DFT results

Formula & Space group & Functional & Result & experiment \\
\hline
Y2VAsO8 & I-4m2 & DFT (PBEsol) & static dielectric constant ε$_0$ 10.6 & - \\
Mo$_3$V & #63 & DFT (r2SCAN) & D(E) averaged from about 0.2 eV below to about 0.2 eV above E$_F$ 0.519 states/eV per atom & - \\
OsB2 & P63/mmc & DFT (PBEsol) & calculated E$_g$ 0.00 eV & OsB2 (Pmmn): band gap = 0 eV (a metal, no gap) \\
Zr$_5$Nb$_3$Pd$_2$ & #38 & DFT (PBEsol) & ΔE$_f$ -0.13 eV atom⁻¹ & - \\